Simulation summary

Sr3Bi4I2 (I4/mmm, No. 139) by r2SCAN meta-GGA → width of the photon-energy interval showing hyperbolic behaviour 1.99 eV, C* 20, lightness in CIE L*a*b* colour space 84, color coordinate a* -3, CIELAB b* 20, lowest plasma energy Ep over electric-field directions 0.24 eV
Ca5Lu3Ni4 (Pmm2, No. 25) by r2SCAN meta-GGA → ΔHf -0.22 eV per atom
K3BN2 (P4_2/mnm, No. 136) by r2SCAN+rVV10 → ΔHf -0.56 eV per atom
LiBF4 (I-4), temperature: 300 by PET-MAD, anharmonic (SCPH), at 300 K, on a structure that the potential relaxed and DFT didn't → equilibrium volume at room temperature (SCPH, MLIP) 15.24 Å³ per atom; vs measured: LiBF4 (P3121): volume = 12.67 Å³/atom (200 K, diffraction)
Na2SrHgSb2 (P3m1, No. 156) by r2SCAN+rVV10 → average volume per atom 29.0 Å³ per atom
PbPtO3 (Cmcm, No. 63) by r2SCAN meta-GGA → ΔHf -0.88 eV per atom
LaAlN2 (C2/c) by r2SCAN meta-GGA → mass density 5.09 g/cc, E_coh 5.57 eV per atom
Th2Pd3Ge4 (Amm2, No. 38) by r2SCAN meta-GGA → ΔHf -0.80 eV per atom
Na2BaSnS4 (I-42m, No. 121) by r2SCAN, of the electrons alone, at long wavelengths → refractive index 2.053, birefringence δ 0.030
KZn2Bi2 (I4/mmm) by r2SCAN+rVV10 → ΔHf -0.22 eV per atom
Y2WO6 (P2_12_12_1, No. 19) by r2SCAN meta-GGA → average volume per atom 13.0 Å³ per atom; vs measured: volume = 13.01 Å³/atom (diffraction)
Rb2MoO3(SeO3) (Pnma, No. 62) by r2SCAN meta-GGA → high-frequency dielectric constant 3.04, min. optical phonon freq. 30 1/cm, frequency of the highest optical mode at the Γ point (LO–TO splitting included) 949 1/cm, highest principal index of refraction 1.79, maximum principal-axis Born charge Z* for Mo 6.71 e
In2GaAlP4 (I-42m, No. 121) by r2SCAN's harmonic phonons, and in part a learned potential's expansion of a structure that it relaxed and DFT didn't → ΔEg(ZPR) with r²SCAN phonons -97 meV, Eg(300 K) − Eg(static) with r2SCAN phonons -180 meV, dE_g/dT near 300 K (r2SCAN phonons) -0.442 meV/K
PbTe (P63/mmc) by HSE06 hybrid DFT → theoretical bandgap 0.88 eV; vs measured: PbTe (rock salt, Fm-3m): band gap = 0.31 eV (300 K)
AuCrSeS (R3m) by r2SCAN+rVV10 → conduction-band effective mass 0.64 m₀
CaB6 (Pm-3m, No. 221) by r2SCAN meta-GGA → theoretical bandgap 0.00 eV; vs measured: band gap = 1.0 eV